6R-lead iodide by the Bethe-Salpeter equation (on r²SCAN's bands) -> Bethe-Salpeter binding energy Eb of the first singlet exciton 0.151 eV, energy difference ΔE between the first non-dark singlet state and the lowest singlet state 0.000 meV, singlet–triplet exchange splitting of the lowest exciton 58.1 meV [measured: PbI2 (2H, P-3m1): exciton binding energy 63 meV (single crystal, ground-state exciton, derived with hydrogenic model, magneto-absorption diamagnetic shift)]
orthorhombic AlGe₃Tm₂ (#62) by DFT (r2SCAN) -> atomic volume 20.2 Å^3/atom
Li3V2(PO4)3 (R-3) by r²SCAN+U -> atomic volume 11.3 Å^3/atom [measured: Li3V2(PO4)3 (P21/c): volume 11.12 Å³/atom (diffraction)]
hexagonal AsBBa₃O₃ (#194) by DFT (r2SCAN) -> magnetic moment 0.00 μ_B/atom
orthorhombic ClCo₂ISe₂ (#25) by r²SCAN+rVV10 -> hyperbolic bandwidth 0.00 eV, chroma in the L*a*b* color space 3, L* 68, CIELAB red–green component 2, color coordinate b* 3, smallest principal value of ħω_p 0.35 eV
trigonal CaS₂Tl₂ (#164) by DD-RSH-CAM with spin-orbit coupling -> calculated DD-RSH-CAM minimum direct gap minus fundamental gap 0.47 eV
triclinic BaIn₂Te₄ (#1) by r²SCAN+rVV10 -> magnetic moment 0.00 μ_B/atom
hexagonal AuS₂Sc (#194), temperature: 300 by r²SCAN+rVV10 -> largest eigenvalue of κ_lat (r2SCAN, phonon BTE, T = 300 K) 7.19 W/(m·K), 300 K lattice thermal conductivity (LTC) in the lowest-κ direction from r2SCAN Boltzmann transport calculations 6.26 W/(m·K), anisotropy factor κ_lat(max)/κ_lat(min) at room temperature from the BTE with the r2SCAN meta-GGA 1.15, mean κ_lat at room temperature with no phonon–isotope scattering (r2SCAN phonon BTE) 6.59 W/(m·K), average phonon broadening relative to mode frequency at room temperature from the BTE with the r2SCAN functional 2.0 %, wave-like tunneling fraction of the lattice thermal conductivity at room temperature from the Boltzmann transport equation with r2SCAN 2 %
NaIrB (P4/nmm) by r²SCAN, for the best-conducting or the mean polarisation -> threshold energy for interband transitions to give ε″ = 1 (most conductive or averaged polarisation) 0.43 eV
cubic AgMg₂Pd (#225) by DFT (PBE) -> calculated density 6.31 g/cm^3, energy relative to competing phases 7 meV/atom, cohesion energy 2.79 eV/atom, N(EF) 0.33 per eV per atom
cubic CCs₂F₆ (#225) by hybrid DFT (HSE06) -> calculated electronic band gap 7.91 eV
cubic Li₂RhSn (#216) by DFT (PBEsol) -> Allen–Dynes logarithmic average frequency 13.1 meV, London penetration depth λL in the clean limit 35 nm, ξ_clean 5883 nm, electron–phonon coupling constant times mean square phonon energy 167 meV², Bc(0 K) 1 mT
tetragonal germanium dichloride (#92) by DFT (r2SCAN) -> conduction-band effective mass 0.67 mₑ
rhombohedral LiNb₃P₄ (#160) by DFT (r2SCAN) -> magnetic moment 0.00 μ_B/atom
HgBr2 (Cmc21) by r²SCAN+D4 -> calculated electronic band gap 2.75 eV [measured: band gap 3.3 eV]
monoclinic MoN₃Na₃ (#9) by DFT (r2SCAN) -> magnetic moment 0.00 μ_B/atom
tetragonal CuNb₄Ti (#129) by linear response in r²SCAN -> λ 1.18
orthorhombic CsO₂Sb (#57) by hybrid DFT (HSE06) -> calculated electronic band gap 4.09 eV
delafossite BCuO₂ by DD-r²SCANH with spin-orbit coupling -> calculated electronic band gap 2.92 eV
orthorhombic GeMg₄Sr (#63) by DFT (r2SCAN) -> calculated density 2.90 g/cm^3, energy relative to competing phases 49 meV/atom, cohesion energy 2.36 eV/atom, N(EF) 0.32 per eV per atom
YInGe2Te6 (R3) by r²SCAN+rVV10 -> magnetic moment 0.00 μ_B/atom
Y2Ag2Au (I4/mmm) by PBEsol, Reuss's bound at 300 K -> Reuss-averaged bulk modulus at room temperature (PBEsol) 86.9 GPa
NaNbO3 (R3c), start: r²SCAN by G0W0@r²SCAN -> G0W0-corrected r2SCAN minimum direct band gap 4.60 eV, direct QP gap minus fundamental QP gap (G_0W_0 from r2SCAN) 0.00 eV [measured: NaNbO3 (Pbcm): smallest direct gap 4.45 eV (295 K, spectroscopic ellipsometry)]
trigonal AlLiMg₄P₄ (#156) by DFT (r2SCAN) -> magnetic moment 0.00 μ_B/atom